formula, symmetry, case, method, remark, result, lab value
full-Heusler Sr2AuBi, -, in the unit cell of Sr2AuSb, PBE0, -, computed energy band gap 1.14 eV, -
alpha-FeSi2, -, under uniaxial strain of -2% in the [001] direction, GGA-PBEsol, -, average volume per atom 12.2 Å³ per atom, unstrained FeSi2 (P4/mmm): volume = 12.88 Å³/atom (diffraction)
NaZnSH, R-3m, -, GGA-PBEsol, -, ΔE_f -0.64 eV/atom, -
Rb3YCl6, "R-3, #148", -, HISS, -, C33 17.62 GPa; C44 5.64 GPa; Poisson's ratio ν_H in the Hill approximation 0.326; aggregate compressional wave velocity V_P 2.900 km s⁻¹; transverse wave speed c_T in a polycrystalline solid 1.473 km s⁻¹; θ_D^el 149.1 K, -
Y3Ru2Au, "P4/mmm, #123", under uniaxial strain of -1.5% in the [100] direction, PET-OMAD-S (machine-learned potential), -, energy difference ΔE with respect to the unstrained lattice 1.804 meV atom⁻¹; applied uniaxial stress (σ > 0 for tension) -1.947 GPa, -
NbCo2Cu, "Fm-3m, #225", "+1.5% biaxial strain parallel to (001), zero out-of-plane strain", r²SCAN, -, average nearest-neighbour interatomic distance 2.536 angstrom; shortest Nb–X distance (X in the first shell) 2.536 angstrom; first-shell Nb bond distance (max.) 2.536 angstrom, -
Mg2SiSe4, I-42m, -, HSE, -, "computed direct gap E_g,dir 3.888 eV; Hill-averaged shear modulus G_H 13.64 GPa; modulus of elasticity (Hill average) 35.76 GPa; C11 48.65 GPa; C12 19.43 GPa; C13 27.52 GPa", -
CdSe, Fm-3m, -, vdW-DF-cx, -, average DOS within approximately ±0.4 eV of the Fermi level 0.318 states/eV per atom, -
ordered Zn0.5Hg0.5Se, "Cm, #8", "under uniaxial strain of +2% in the [001] direction, other dimensions fixed", HSE, -, "computed direct gap E_g,dir 0.846 eV", -
SrNi2As2, I4/mmm, +3% biaxial strain in the (100) plane, optB88-vdW, without LO-TO splitting, highest optical phonon frequency at Γ 219 cm^-1, -
HfZrRh2As2, "R3m, #160", -, LAK, -, conduction-band effective mass 0.37 mₑ, -
wurtzite Si0.5Ge0.5, -, -, PET-OMat-S (machine-learned potential), -, average volume per atom 22.0 Å³ per atom, -
Li2TiTeO6, "Fm-3m, #225", -, MACE-MPA-0 (machine-learned potential), -, minimum optical phonon frequency ω_min at the Γ point (imaginary modes negative) -205.6 cm^-1, -
HgGaAlTe3Se, "P1, #1", -, GGA-PBEsol, -, average volume per atom 29.9 Å³ per atom, -
K5H4F, R-3m, +3.6% shear strain between [0001] and [11-20], AM05, -, energy difference ΔE with respect to the unstrained lattice 1.101 meV atom⁻¹; shear stress 0.443 GPa, -
Cd4SSe2Te, "I-42m, #121", -, PET-MAD-S 1.6+D3(BJ) (machine-learned potential), -, average volume per atom 28.9 Å³ per atom, -